[LDA] In3ScN4 (space group #156): volume = 14.7 Å³/atom
[PBEsol] α-MoB2 (space group P6/mmm), -2% biaxial strain in the (0001) plane: volume = 8.5 Å³/atom [expt.: unstrained MoB2 (P6/mmm): volume 8.14 Å³/atom (diffraction)]
[PET-OMAD-S (machine-learned potential)] InScN2 (space group #33), -2.4% uniaxial strain along [100]: volume = 14.7 Å³/atom
[LDA] MgCdZn2O4 (space group #1): volume = 13.1 Å³/atom
[MACE-MPA-0 (machine-learned potential)] InAl3N4 (space group #6): volume = 11.9 Å³/atom
[LDA] NbOCl3 (niobium oxytrichloride) (space group #136), at 4.5 GPa: volume = 18.4 Å³/atom [expt.: NbOCl3 (P42/mnm) at ambient pressure: volume 23.40 Å³/atom (diffraction)]
[PET-OMat-S (machine-learned potential)] Ca6SnGeO2 (space group #123), P4/mmm order with 33% unlike pairs: volume = 22.0 Å³/atom
[r²SCAN] GeSiC2 (space group #156), -1% biaxial strain in the (0001) plane: volume = 11.0 Å³/atom
[MACE-MPA-0 (machine-learned potential)] ZnTe (zinc telluride): volume = 29.9 Å³/atom [expt.: volume 28.22 Å³/atom (diffraction)]
[SevenNet-l3i5 (machine-learned potential)] WSeO6 (space group #99): volume = 13.6 Å³/atom
[PBE] CuSnO3 (copper stannate) (space group #12): volume = 13.3 Å³/atom
[PBE+D3(BJ)] TaPt3Se8 (space group #10), +1.2% biaxial strain in the (100) plane: volume = 21.2 Å³/atom
[PBEsol] Li2BrCl (space group #123): volume = 18.1 Å³/atom
[r²SCAN] zinc-blende SiGe (space group F-43m): volume = 21.4 Å³/atom
[PET-OMAD-S (machine-learned potential)] KNbO3 (space group Pm-3m), +2.25% biaxial strain in the (001) plane: volume = 13.2 Å³/atom [expt.: unstrained KNbO3 (P4mm): volume 12.98 Å³/atom (diffraction)]
[SevenNet-l3i5 (machine-learned potential)] Co2PtPd (space group #99), -3.6% biaxial strain in the (110) plane: volume = 13.2 Å³/atom
[PET-OMat-S (machine-learned potential)] AgY2Ge2 (space group #127): volume = 21.9 Å³/atom
[PET-OMat-S (machine-learned potential)] GaAlAs2 (space group #156), at 1 GPa: volume = 23.3 Å³/atom
[PBEsol] In3Ga3NAs5 (space group #6), -1.6% uniaxial strain along [001]: volume = 22.8 Å³/atom
[PBEsol] MgSnGe2N4 (space group Cm), at 20 GPa: volume = 11.6 Å³/atom
[CHGNet 0.3.0 (machine-learned potential)] NbCrN2 (space group #25), -1.2% uniaxial strain along [001]: volume = 9.8 Å³/atom
[PBEsol] TiTaNbC3 (space group P-3m1), P-3m1 order with 0% unlike pairs: volume = 10.7 Å³/atom
[r²SCAN] HfZrSiPd (space group #6): volume = 18.3 Å³/atom
[MACE-MPA-0 (machine-learned potential)] Al2AsSb (space group #115), -1% biaxial strain in the (001) plane: volume = 26.1 Å³/atom
[PBEsol] Ge7Sn (space group #156), +3% biaxial strain in the (0001) plane: volume = 25.5 Å³/atom
[r²SCAN] bcc rubidium: volume = 95.0 Å³/atom [expt.: volume 88.70 Å³/atom (90 K, diffraction)]
[LDA+U] CdVO3 (space group Cmmm): volume = 15.5 Å³/atom [expt.: CdVO3 (Pnma): volume 13.39 Å³/atom (diffraction)]
[CHGNet 0.3.0 (machine-learned potential)] CoRu3Si4 (space group #6), -0.75% uniaxial strain along [100]: volume = 13.1 Å³/atom
[SevenNet-l3i5 (machine-learned potential)] Sr2TiRuO6 (space group #127): volume = 12.3 Å³/atom
[PET-OMAD-S (machine-learned potential)] Mn5Si3-type Y5Si3, -1.5% uniaxial strain along [0001]: volume = 23.6 Å³/atom
[PBE] In3Au3GaSb (space group R3m): volume = 23.9 Å³/atom
[PET-MAD-S 1.6 (machine-learned potential)] In6GaAs7 (space group #160), +1% biaxial strain in the (0001) plane: volume = 28.0 Å³/atom